* RbC8 [P6/mmm]: GGA-PBE volume 13.6 Å³/atom
* PbCl2 [Fm-3m], [110] axis strained uniaxially by +3%: MACE-MPA-0 (machine-learned potential) volume 29.5 Å³/atom; vs experimental value: unstrained PbCl2 (Pnma): volume = 25.91 Å³/atom (diffraction)
* VO2 [P2_1/c]: PET-OMat-S (machine-learned potential) volume 9.7 Å³/atom; vs experimental value: volume = 9.84 Å³/atom (diffraction)
* CuCdZn2O4 [P3m1]: GGA-PBE volume 13.3 Å³/atom
* Al2ZrO5 [Cmcm], under biaxial strain of +1% in the (001) plane: PET-OMat-S (machine-learned potential) volume 11.6 Å³/atom
* Hf5CP4 [R-3m]: GGA-PBE volume 16.7 Å³/atom
* Ca3Hf3Cd2C2 [P-4m2]: CHGNet 0.3.0 (machine-learned potential) volume 21.2 Å³/atom
* In2AlAs2Sb [Imm2]: GGA-PBE volume 29.7 Å³/atom